In experiments on Ca3WO6 (P21/c), the volume is 12.91 Å³/atom (diffraction).
Task: estimate the B3LYP result for Ca3WO6 in P21/c, No. 14.
Answer: V/N 13 Å3/atom

Experiment gives ICl (P21/c) a volume of 35.72 Å³/atom (diffraction).
Task: estimate the PBEsol result for ICl in P21/c, No. 14.
Answer: V/N 36 Å3/atom

Task: estimate the MS2 result for MnGa4 in Im-3m, No. 229.
Answer: V/N 17 Å3/atom

When Nb3Br8 (R-3m) is measured, the volume is 25.64 Å³/atom (diffraction).
Q: What does revPBE+D3 give for β-Nb3Br8?
A: The V/N is 25 Å3/atom.

Experimentally, HoAu2 (I4/mmm) has a volume of 20.15 Å³/atom (diffraction).
Q: What does revTPSS give for HoAu2 in I4/mmm, No. 139?
A: The V/N is 20 Å3/atom.

Experimentally, AgInTe2 (I-42d) has a volume of 33.02 Å³/atom (diffraction).
Task: estimate the PBEsol result for AgInTe2 in I-42d, No. 122.
Answer: V/N 33 Å3/atom

Experimentally, HoRh (Pm-3m) has a volume of 19.26 Å³/atom (diffraction).
Task: estimate the r²SCANh result for HoRh in Pm-3m, No. 221.
Answer: V/N 19 Å3/atom

Q: What does PBEsol give for rocksalt CaSe in Fm-3m, No. 225?
A: The V/N is 25 Å3/atom.

Experiment gives GeI2 (P-6m2) a volume of 32.94 Å³/atom (diffraction).
Task: estimate the LAK result for CdI2-type GeI2.
Answer: V/N 39 Å3/atom

In the lab, ZrGeTe4 (Cmc21) shows a volume of 29.04 Å³/atom (150 K, diffraction).
Task: estimate the vdW-DF2 result for ZrGeTe4 in Cmc21, No. 36.
Answer: V/N 35 Å3/atom

Measurements on V3Si (Pm-3n) find a volume of 13.03 Å³/atom (diffraction).
Q: What does r2SCAN give for cubic V3Si?
A: The V/N is 13 Å3/atom.

In experiments on HfNiSn (F-43m), the volume is 18.77 Å³/atom (diffraction).
Q: What does MACE-MPA-0 (a learned potential that was trained on PBE), at its own relaxed structure and not DFT's give for half-Heusler HfNiSn?
A: The V/N is 19 Å3/atom.